DFT results

Task: estimate the HSE06 result for bromine incorporated on the selenium sublattice (site 1 of 7) in a sheet of In2Ga6Se7S (on 1 of 14 sublattice sites) (remark: doubtful: this method may have relaxed the cell to another structure than the given one).
Answer: calculated widest gap near the Fermi level 1.862 eV

Q: What does HSE06 give for MgAgP(1 1 0) surface [No. 216] (thickness t = 6.4 Å)?
A: The ionization energy is 4.6 eV.

Task: estimate the optB88-vdW result for AlGaSb2O8 [No. 8] (remark: doubtful).
Answer: hole mass (harmonic mean over directions) 4.499 m_e

Q: What does PBEsol give for gallium incorporated on the indium sublattice in ScAg2In4 [No. 123] (on 1 of 16 sublattice sites)?
A: The density of states within about 0.4 eV of the Fermi level is 0.355 states/eV per atom.

Task: estimate the rVV10 result for a two-dimensional crystal of InGa3Se4 [No. 10] (1-layer) (remark: doubtful).
Answer: ionization energy 6.0 eV

Q: What does r²SCAN+SOC give for Li2PtAl [F-43m]?
A: The volume is 14 Å³ per atom.
Experiment gives Li2PtAl (F-43m) a volume of 13.47 Å³/atom (diffraction).

Task: estimate the PET-OMAD-S (machine-learned potential) result for MoWOsTe4 [No. 2].
Answer: formation energy -0.1 eV per atom

Q: What does r2SCAN give for arsenic incorporated on the germanium sublattice (4-fold site) in SrAu2Ge2 [No. 67] (on 1 of 12 sublattice sites)?
A: The lattice constant a is 6.334 Å, the lattice constant b is 6.387 Å, the lattice constant c is 10.67 Å, the mean distance from the doped site to its 4 nearest neighbours is 2.686 Å and the change in volume per atom is 0.289 %.

Task: estimate the r2SCAN result for TiAu2Zn2 [No. 63].
Answer: density of states within about 0.4 eV of the Fermi level 0.428 states/eV per atom

Q: What does HSE06 give for a neutral vacant oxygen site in calcite-type FeBO3 [No. 167] (40-atom supercell)?
A: The calculated widest gap near the Fermi level is 0.832 eV, the calculated gap between filled and empty levels is 0.379 eV, the net spin moment of the cell is 0.000 μB and the largest spin moment on one atom is 4.235 μB.

Q: What does PET-OMAD-S (machine-learned potential) give for ZrAgAl(10-10) surface [No. 189] (thickness t = 11.7 Å)?
A: The surface energy is 1.8 J/m².

Q: What does HSE06 give for Mg2Zn6SeSTe6 [No. 8]?
A: The formation energy is -0.8 eV per atom.

Q: What does HSE06 give for a neutral Hf-on-Sb antisite in Hf2CSb [P63/mmc] (32-atom cell)?
A: The density of states within about 0.4 eV of the Fermi level is 0.436 states/eV per atom.

Q: What does SCAN give for Ba2C2Cl [No. 15] (remark: doubtful: the average over energy may be far from the value at the Fermi level itself, and can even change the other way)?
A: The density of states within about 0.4 eV of the Fermi level is 0.362 states/eV per atom.

Q: What does PBEsol give for Mn2FePdNi2 [No. 99]?
A: The density of states within about 0.4 eV of the Fermi level is 0.857 states/eV per atom, the spin polarisation near the Fermi level is -37.41 % and the largest spin moment on one atom is 3.552 μB.

Task: estimate the PBEsol result for lead incorporated on the tin sublattice in UNi4Sn [No. 216] (on 1 of 4 sublattice sites) (remark: doubtful).
Answer: density of states within about 0.4 eV of the Fermi level 1.492 states/eV per atom and net spin moment of the cell 3.718 μB

Q: What does r2SCAN give for the (11-20) surface of Ba2NiZn [R3m] (8.7 Å film)?
A: The density of states within about 0.2 eV of the Fermi level is 0.728 states/eV per atom.

Task: estimate the r2SCAN result for tin incorporated on the indium sublattice (site 4 of 4) in In7As5Sb2 [No. 119] (on 1 of 14 sublattice sites).
Answer: lattice constant a 4.434 Å, lattice constant c 43.67 Å, mean distance from the doped site to its 4 nearest neighbours 2.690 Å and change in volume per atom 1.043 %

Q: What does TM give for Au substituting for Ti in L12 TiPt3 [Pm-3m] (11.1% Au)?
A: The density of states within about 0.4 eV of the Fermi level is 0.447 states/eV per atom.

Q: What does rVV10 give for ScIBr [P21/m]?
A: The lowest optical phonon at the zone centre (negative if imaginary) is 54.71 cm⁻¹.

Q: What does HISS give for the (11-20) surface of ZnSe [R3m] (4.0 Å film)?
A: The calculated band gap is 3.9 eV.
Experiment gives bulk ZnSe (F-43m) a band gap of 2.6 eV (0 K).

Task: estimate the r2SCAN result for rhodium incorporated on the cobalt sublattice in L12 CoPt3 (on 1 of 8 sublattice sites) (remark: doubtful).
Answer: lattice constant a 3.874 Å, mean distance from the doped site to its 12 nearest neighbours 2.758 Å and change in volume per atom 0.358 %

Q: What does r2SCAN give for the (010) surface of Ca5LaN4 [C2/m] (7.2 Å film)?
A: The mean distance to the nearest neighbour is 2.312 Å, the distance between the film's outermost nuclei is 5.711 Å and the shortest distance between two atoms is 2.160 Å.

Q: What does PBEsol give for titanium incorporated on the ruthenium sublattice in B20 RuGe [No. 198] (on 1 of 16 sublattice sites)?
A: The substitution energy is -0.8 eV.